Computed values

## ScI3 (R-3), 2D slab, thickness 1 layer
r²SCAN+D3(BJ)-ATM+SOC results
ΔEf: -1.65 eV/atom

## CsRbTe3 (Cmc2_1), (110)-oriented surface, t_film = 13.7 Å
DFT-PBEsol results
calculated minimum direct band gap: 0.759 eV

## Y4TeSSe4 (Cm)
mBEEF results
calculated band gap: 1.81 eV

## OsSbTe (P2_1/c)
DFT-HSE06 results
calculated largest eigenvalue gap in the neighborhood of the Fermi level: 1.450 eV
calculated energy gap between occupied and unoccupied states: 1.450 eV

## WAl5 (P6_322), substitutional Sb impurity at the W site, 1-in-8 replacement
r²SCAN+SOC results
density of states N(E) averaged over approximately EF ± 0.4 eV: 0.304 states/eV per atom

## Fe4Pt3Ni5 (Amm2), neutral Fe-on-Pt antisite (next to 6 Fe and 6 Ni), 24-atom cell, from the pure elements
SevenNet-0 (machine-learned potential) results
formation enthalpy: 0.15 eV

## Sr5V4O15 (P-3m1)
PET-OMAD-S (machine-learned potential) results
V/N: 11.6 A^3/atom

## CuNbO3 (R-3)
PET-OMat-S+D3(BJ) (machine-learned potential) results
V/N: 11.4 A^3/atom
observed: CuNbO3 (C2/m): volume 13.54 Å³/atom (diffraction)

## Pd3Zn2O8 (C2/m), (100)-oriented surface, t_film = 9.4 Å
DFT-HSE06 results
calculated minimum direct band gap: 3.163 eV

## Pb3S2Se (Immm)
r²SCAN+SOC results
remark: doubtful: it includes the strain energy of another functional's geometry
ΔEf: -0.56 eV/atom

## Fe3Pt2Pd2Ni3 (P4mm)
DFT-PBEsol results
lattice parameter a: 2.647 angstrom
c: 17.99 angstrom

## Cu14AlSn (Amm2), neutral B interstitial defect, 48-atom host supercell
HISS results
density of states N(E) averaged over approximately EF ± 0.4 eV: 0.207 states/eV per atom

## Fe2TiO5 (C2/c)
DFT-HSE06 results
calculated largest eigenvalue gap in the neighborhood of the Fermi level: 3.447 eV
calculated energy gap between occupied and unoccupied states: 3.447 eV
largest single-site spin moment (m_max): 4.026 μB
observed: Fe2TiO5 (pseudobrookite, Cmcm): band gap 2.3 eV (single crystal, approximate value)

## Zn7S2Te5 (R3m), neutral vacant Zn site (site 3 of 7), 42-atom host supercell
DFT-r2SCAN results
average displacement of first-nearest-neighbor atoms away from the defect site: -0.189 angstrom
maximum host-atom displacement Δr_max: 0.213 angstrom

## Ga7N3P4 (Cm), substitutional Pb impurity at the Ga site (site 4 of 7), 1-in-21 replacement
DFT-r2SCAN results
calculated energy gap between occupied and unoccupied states: 0.000 eV

## Y2NBr3 (C2/m)
DFT-PBEsol results
V/N: 26.0 A^3/atom